Calculated properties

1. SnVS2 in R-3m: r2SCAN normalized first moment of the occupied S 3p projected density of states about E_F -3.60 eV
2. YAs3O9 in Cc: r2SCAN EFG V_zz (Y) 3.07 ×10²¹ V/m², asymmetry parameter of the electric field gradient at Y 0.91
3. BaMgAu2Si2 in P-3m1: r2SCAN E_f -0.52 eV atom⁻¹
4. Ca2ZnN2 in I4/mmm: HSE06 calculated band-gap energy 1.65 eV; vs lab value: band gap = 1.6 eV (crystalline Ca2ZnN2, powder)